Calculated properties

With HSE06, we obtain for H2CuSeO5 (space group P-1) (remark: doubtful) a calculated widest gap near the Fermi level of 3.918 eV.
Calculations on a neutral vacancy on the silicon sublattice (VSi) (site 1 of 4) in SnSi7Ge8 (space group P-42m) (32-atom cell, μi = μi(pure element)) with PET-OMat-S (machine-learned potential) yield a formation energy of 2.2 eV.
Calculations on lead on the indium site (PbIn) in In2GaP2Sb (space group I-4m2) (1 of 10 replaced) with MS0 (remark: doubtful: it includes the strain energy of another functional's geometry) yield a substitution energy of 1.4 eV.
With r²SCAN, we obtain for Ba2SiS5 (space group Cm) (remark: doubtful) a mean electron effective mass of 0.98 electron masses.
Calculations on Pb6S2SeTe3 (space group C2/m) with r²SCAN+rVV10 yield a volume of 30 Å³ per atom.
Calculations on an Y6Au5Sn(010) slab (space group Cmmm) (7.6 Å thick film) with HISS yield a work function of 3.4 eV.
Calculations on the (110) surface of rutile VO2 (space group P42/mnm) (9.6 Å film) with PBEsol yield a net magnetic moment of 0.3 μB per atom.
With r²SCAN, we obtain for MgNbRuAl (space group F-43m) a lattice constant a of 6.280 Å, a density of 6.579 g/cm³, a mean distance to the nearest neighbour of 2.719 Å and a shortest distance between two atoms of 2.719 Å.
With PET-MAD-S 1.6 (machine-learned potential), we obtain for the (11-20) facet of cesium hexafluoroiodate(V) (CsIF6) (space group R-3) (4.1 Å thick film) a surface energy of 0.1 J/m².
With SCAN+rVV10, we obtain for Bi2Te2S (space group C2/m) a volume of 32 Å³ per atom. Experimentally, Bi2Te2S (R-3m) has a volume of 32.48 Å³/atom (diffraction).
Calculations on a Ti4N5(100) slab (space group I4/m) (6.6 Å thick film) with HSE06 yield a density of states within about 0.2 eV of the Fermi level of 0.165 states/eV per atom.
Calculations on InGa3PSb3 (space group R3m) with TM yield a calculated gap between filled and empty levels of 0.000 eV.
Calculations on neutral calcium on the barium site (CaBa) in BaCaZn2Ge2 (space group P-3m1) (periodic cell with 24 atoms) with r²SCAN yield a density of states within about 0.4 eV of the Fermi level of 0.205 states/eV per atom.
Calculations on the (10-10) surface of YNi4GaAl2 (space group R-3m) (5.8 Å film) with r²SCAN yield a work function of 4.0 eV.
Calculations on chromium on the scandium site (CrSc) in NaCl-type scandium monosulphide (1 of 16 replaced) with r²SCAN (remark: doubtful: two programs disagree under PBEsol) yield a density of states within about 0.4 eV of the Fermi level of 0.523 states/eV per atom, a net spin moment of the cell of 4.201 μB and a largest spin moment on one atom of 4.071 μB.
With PBEsol, we obtain for LaGd5PtMg2 (space group Amm2) a formation energy of -0.3 eV per atom.
With r²SCAN, we obtain for SrRuGe3 (space group P63/mmc) a density of states within about 0.4 eV of the Fermi level of 0.370 states/eV per atom.
With HSE06, we obtain for CdHg2STe2 (space group Cmc21) a calculated smallest direct gap of 0.616 eV.
Calculations on copper(I) chromite (CuCrO2) (space group C2/m) with r²SCAN yield a largest spin moment on one atom of 2.808 μB. In experiments on CuCrO2 (R-3m), the ordered moment is 2.8 μB (single crystal, for Cr, 5 K, neutron diffraction).
With PET-OMAD-S (machine-learned potential), we obtain for SrCu3Ge2 (space group C2/m) a lowest optical phonon at the zone centre (negative if imaginary) of 56.52 cm⁻¹.
With r²SCAN+D3(BJ), we obtain for zirconium on the hafnium site (ZrHf) in HfAt4 (space group P-1) (1 of 6 replaced) a substitution energy of -0.3 eV.
With PET-OMAD-S (machine-learned potential), we obtain for tin on the aluminum site (SnAl) (site 1 of 3) in InGa4Al3As8 (space group Pm) (1 of 6 replaced) a substitution energy of 0.9 eV.
With r²SCAN, we obtain for a neutral Ru vacancy (14-fold site) in V2MoRu3 (space group P4/mmm) (24-atom cell) a mean outward shift of the defect site's first shell of neighbours of -0.040 Å and a largest shift of a host atom of 0.088 Å.
Calculations on neutral antimony on the nickel site (SbNi) in C1b NiMnSb (periodic cell with 24 atoms) with r²SCAN yield a mean outward shift of the defect site's first shell of neighbours of 0.264 Å and a largest shift of a host atom of 0.319 Å.
Calculations on Se substituting for S in a sheet of InBiS (1 in 12) with PET-OMAD-S (machine-learned potential) yield a substitution energy of 0.1 eV.
Calculations on a neutral vacancy on the gold sublattice (VAu) in AuCu3Zn4 (space group P4/mmm) (periodic cell with 32 atoms) with HSE06 yield a density of states within about 0.4 eV of the Fermi level of 0.210 states/eV per atom.
With PET-OMat-S (machine-learned potential), we obtain for a neutral vacancy on the nitrogen sublattice (VN) in B1 scandium(III) nitride (in the scandium-rich limit, using a cell of 32 atoms) a formation energy of -0.5 eV.
Calculations on palladium on the rhodium site (PdRh) in RhPtCu6 (space group P4/mmm) (1 of 4 replaced) with PBEsol yield a substitution energy of -0.6 eV.
With HSE06, we obtain for a (110)-oriented film of W2IrRh (approximately 8 Å thick, with Co on the outermost Rh sites) a net magnetic moment of 0.1 μB per atom.
Calculations on bismuth on the zinc site (BiZn) in orthorhombic zinc silicon nitride (space group Pna21) (1 of 8 replaced) with r²SCAN+D4 yield a net spin moment of the cell of 1 μB and a largest spin moment on one atom of 0.166 μB.
With r²SCAN+D3(BJ)-ATM, we obtain for a neutral vacancy on the nitrogen sublattice (VN) (next to 3 Al and 1 In) in InAl3N4 (space group Amm2) (32-atom cell, μi = μi(pure element)) a formation energy of 4.4 eV.
With mTASK, we obtain for HgB2C8N8 (space group P-3m1) (remark: doubtful) a hole mass (harmonic mean over directions) of 3.049 m_e.